Computed values

1. wurtzite InP: HSE03 calculated band-gap energy 1.11 eV; vs measured: InP (P63mc): band gap = 1.42 eV (nanostructure, 300 K, photoluminescence)
2. TiO (Fm-3m): PET-OMat-S (machine-learned potential) cell volume per atom 9.8 Å³ per atom; vs measured: volume = 9.11 Å³/atom (diffraction)
3. InBP2 (R3m, no. 160): DFT-PBE cell volume per atom 18.5 Å³ per atom
4. Hg5Se2Te3 (C2, no. 5), (001) biaxial strain, ε = +1.5%: SevenNet-0 (machine-learned potential) cell volume per atom 34.8 Å³ per atom
5. HgPbSeTe (R3m, no. 160): PET-MAD-S 1.6 (machine-learned potential) elastic stiffness coefficient c11 59.18 GPa, elastic stiffness coefficient c12 43.32 GPa, elastic stiffness coefficient c13 35.54 GPa, elastic stiffness coefficient c33 67.53 GPa, elastic stiffness coefficient c44 4.39 GPa
6. Te2SeO9 (P-3m1, no. 164): PET-OMat-S (machine-learned potential) (remark: without LO-TO splitting) highest phonon wavenumber at q = 0 (without LO–TO splitting) 865 1/cm
7. TaTe2 (P63/mmc, no. 194): r2SCAN+rVV10 D(E) averaged from about 0.2 eV below to about 0.2 eV above E_F 0.843 states/eV per atom
8. GaAlSc2O6 (R3, no. 146), under biaxial strain of +2.4% in the (0001) plane, other dimensions fixed: SevenNet-l3i5 (machine-learned potential) strain energy per atom 17.34 meV atom⁻¹, mean in-plane stress σ_∥ (positive = tensile) 10.45 GPa
9. MoFe2B4 (Immm), -1% uniaxial strain along [010]: DFT (LDA) D(E) averaged from about 0.2 eV below to about 0.2 eV above E_F 0.604 states/eV per atom, spin polarization around the Fermi energy -58.31 %, maximum spin magnetic moment on a single atom 0.659 Bohr magnetons
10. Al3NO3 (R-3m, no. 166), +2% axial strain in the [0001] direction: DFT-PBEsol strain energy per atom 4.875 meV atom⁻¹, σ (uniaxial, tension positive) 8.816 GPa
11. Al3ZnEu2 (R-3m, no. 166): DFT (LDA) (remark: doubtful) D(E) averaged from about 0.2 eV below to about 0.2 eV above E_F 1.072 states/eV per atom, spin polarization around the Fermi energy 47.38 %
12. Co10PrNd (Pmmm, no. 47): DFT-PBE E_f -0.02 eV per atom
13. Al8MoTi3 (Imm2, no. 44): EAM (force field) K_0 56 GPa
14. Ga2PdLa (Cmmm, no. 65), at 9 GPa: DFT-PBEsol D(E) averaged from about 0.2 eV below to about 0.2 eV above E_F 0.630 states/eV per atom
15. GaInS2 (P63mc, no. 186): PBE+D3 (remark: without LO-TO splitting) highest phonon wavenumber at q = 0 (without LO–TO splitting) 318 1/cm
16. GeSi3C (R3m, no. 160), (0001) biaxial strain, ε = +3.6%: rSCAN calculated band-gap energy 0.00 eV
17. CuNa3I4 (R-3m, no. 166): PBE+D3(BJ) cell volume per atom 29.6 Å³ per atom
18. Al2Mg3O6 (R3m, no. 160), (0001) biaxial strain, ε = +0.8%: PET-MAD-S 1.6 (machine-learned potential) cell volume per atom 10.6 Å³ per atom
19. 4H-Si, (11-20) biaxial strain, ε = +1%: DFT-PBEsol lattice strain Δd/d_0 of the (11-20) planes -0.503 %
20. ReNbS4 (P-6m2, no. 187): rev-vdW-DF2 cell volume per atom 18.4 Å³ per atom
21. Al2AsSb (R3m), +4.5% shear strain between [1-100] and [0001]: DFT-PBE strain energy per atom 4.817 meV atom⁻¹, shear stress τ 1.263 GPa
22. Ag2CuAl (I-4m2): EAM (force field) (remark: without LO-TO splitting) highest phonon wavenumber at q = 0 (without LO–TO splitting) 249 1/cm
23. AlBaS2F (P4/mmm, no. 123): revPBE (remark: doubtful) D(E) averaged from about 0.2 eV below to about 0.2 eV above E_F 0.023 states/eV per atom
24. BiSbAs2Cl2 (P-6m2): PBE+D3(BJ) mass density 6.505 g/cm³, average nearest-neighbour interatomic distance 2.957 Å, lattice parameter a 3.364 Å, lattice parameter c 14.36 Å, avg. NN distance at the Sb site (6 neighbors) 2.871 Å
25. Al3NPAs (P3m1): vdW-DF-cx E_f -0.57 eV per atom
26. SiGe (Imm2, no. 44): DFT-PBE elastic Debye temperature θ_D 394.4 K
27. NbFeBa2O6 (P4/mmm, no. 123): DFT (r2SCAN) (remark: not the ground state) net magnetic moment μ 0.48 μB/atom
28. Co2Li14O9 (P-3, no. 147): PBE+U lattice parameter a 5.779 Å, lattice parameter c 8.025 Å
29. CoFe6Mn (P4/mmm, no. 123), P4/mmm site ordering, fraction of unlike pairs = 0%: PET-OMat-S (machine-learned potential) cell volume per atom 11.3 Å³ per atom
30. CuMgO2 (Pm, no. 6): SevenNet-0 (machine-learned potential) polycrystalline shear modulus in the Voigt-Reuss-Hill approximation 15.58 GPa, modulus of elasticity (Hill average) 44.41 GPa, isotropic Poisson ratio (VRH) 0.425, longitudinal wave speed c_L in a polycrystal 5.493 km s⁻¹, polycrystalline transverse sound velocity 1.985 km s⁻¹, elastic Debye temperature θ_D 288.6 K
31. IrPt3GeSi3 (Pm, no. 6): MACE-MPA-0 (machine-learned potential) K_0 196 GPa
32. Al2PAs (R3m, no. 160): SevenNet-l3i5 (machine-learned potential) polycrystalline shear modulus in the Voigt-Reuss-Hill approximation 35.63 GPa, modulus of elasticity (Hill average) 92.69 GPa, elastic stiffness coefficient c11 137.1 GPa, elastic stiffness coefficient c12 56.75 GPa, elastic stiffness coefficient c13 43.52 GPa, elastic stiffness coefficient c33 136.1 GPa